Simulation summary

compound & space group & case & functional & electron affinity χ [eV] & experiment \\
\hline
LiAuH₂ (lithium gold hydride) & No. 166 & (11-20) slab, 7.8 Å slab & optB86b-vdW & 3.82 & - \\
CaAlAsO & No. 186 & (11-20) slab, 9.7 Å slab & GGA-PBEsol & 2.58 & - \\
HfGeO₄ & No. 141 & (100) slab, 10.0 Å slab & HSE & 3.23 & - \\
Sr₂TaN₃ (strontium tantalum nitride) & No. 15 & (001) slab, 6.2 Å slab & r²SCAN & 2.03 & - \\
Sc4GaN5 & Immm & (010) surface, 8.9 Å film & r²SCAN & 3.00 & - \\
Ag₂HgGeSe₄ & No. 121 & (100) slab, 8.8 Å slab & r2SCAN+D3(BJ) & 5.16 & - \\
Ga₅PSb₄ & No. 44 & (100) slab, 4.2 Å slab & GGA-PBEsol & 3.89 & - \\
CrSnO4 & I-4m2 & (100) surface, 5.7 Å film & HSE & 5.59 & - \\
MoTe₂ (molybdenum telluride) & No. 187 & 2D form, 2-layer stack & rVV10 & 4.06 & MoTe2 (P63/mmc): electron affinity 4.14 eV (film, 5.6 nm, UPS valence edge combined with the Tauc gap) \\
CdSbP & No. 5 & (100) slab, 8.8 Å slab & r²SCAN & 4.24 & - \\
Ge₃Se₂Te & No. 11 & (010) slab, 10.1 Å slab & HSE & 4.18 & - \\
Cd2SnSiP4 & I-4 & (100) surface, 8.6 Å film & DFT-LDA & 4.44 & - \\
AlBiS₂ (aluminum bismuth sulfide) & No. 166 & (11-20) slab, 10.5 Å slab & GGA-PBEsol & 4.71 & - \\
GeP & No. 164 & 2D form, 2-layer stack & HSE06+D3(BJ) & 4.31 & - \\
PbSn₄S₅ (lead tin sulfide) & No. 79 & (100) slab, 4.6 Å slab & HSE & 3.82 & - \\
zircon-type ScAsO4 & I41/amd & (110) surface, 4.8 Å film & r²SCAN & 4.24 & - \\